Simulation summary

Formula, Space group, System, Theory, Calculated band gap [eV], experimental value
rhombohedral Pd3TeO6, "R-3m, No. 166", -, HSE06+D3, 2.19, -
orthorhombic BeBa2As2, "Pnnm, No. 58", -, r2SCAN+rVV10, 0.64, -
Hg2CdO2, C2/m, -, r²SCAN, 0.91, -
orthorhombic NbCuS3, "Pnma, No. 62", -, r2SCAN+rVV10, 0.47, -
cubic MgO2, -, -, HSE, 6.56, "MgO2 (Pa-3): optical gap = 4.41 eV (nanostructure, UV-Vis absorption)"
orthorhombic ZnCsBS3, "Ama2, No. 40", -, r²SCAN, 3.04, -
LaIrH6, R-3m, -, HSE, 3.56, -
tetragonal Ti3O4F4, "P-4m2, No. 115", -, r2SCAN+rVV10, 2.11, -
hexagonal TaTiSi4, "P6222, No. 180", -, r²SCAN, 0.00, -
tetragonal Cs5I4Cl, "P4/mmm, No. 123", -, r2SCAN+rVV10, 4.44, -
monoclinic CoMgCu3O6, "C2, No. 5", -, r²SCAN, 0.20, -
monoclinic HfIBr, "P21/m, No. 11", -, HSEsol, 1.12, -
monoclinic KAsSe2, "Cc, No. 9", -, r2SCAN+rVV10, 1.77, -
orthorhombic PaAgSe3, "Cmcm, No. 63", -, HSE, 0.60, -
trigonal Zn2Li3CsSe4, "P-3m1, No. 164", -, HSE, 2.20, -
tetragonal Cs2CaO4, "I41/amd, No. 141", -, r²SCAN, 1.50, -
orthorhombic CdAgTlSe2, "Pnma, No. 62", -, HSE, 1.55, -
tetragonal Nb5Li11Na4O20, "I-4, No. 82", -, HSE, 6.63, -
tetragonal NaTaO3, P4/mbm, -, r²SCAN, 2.83, NaTaO3 (perovskite): band gap = 4.0 eV (undoped photocatalyst)
orthorhombic FeLiPO4, "Cmcm, No. 63", -, GGA-PBE, 0.00, -
rhombohedral RbAsF6, "R-3, No. 148", -, HSE, 8.25, -
orthorhombic GaLi5O4, "Pmmn, No. 59", start: r²SCAN, GW (G0W0@r2SCAN), 7.06, -
tetragonal SnNaTeI, "P4/nmm, No. 129", -, HSE, 0.69, -
monoclinic TaAuTl2Se4, "C2, No. 5", start: r²SCAN, GW (G0W0@r2SCAN), 1.85, -
KCuCrF6, P4mm, -, r2SCAN+U, 1.15, -
monoclinic Ta2I7Br, "Cm, No. 8", -, r2SCAN+rVV10, 0.62, -
tetragonal Ir9Fe2Mn5, "I4/mmm, No. 139", -, r²SCAN, 0.00, -
rhombohedral Lu2AgLiTe4, "R3m, No. 160", -, HSE, 1.46, -
cubic AlRbO2, "Fd-3m, No. 227", -, HSE, 5.07, -
monoclinic CaSrP2Se6, "Pc, No. 7", -, HSEsol, 3.18, -
tetragonal TaNa3S4, "P-421c, No. 114", -, r2SCANh, 3.19, -
Ag3AsCl6, P21/m, -, r²SCAN, 1.60, -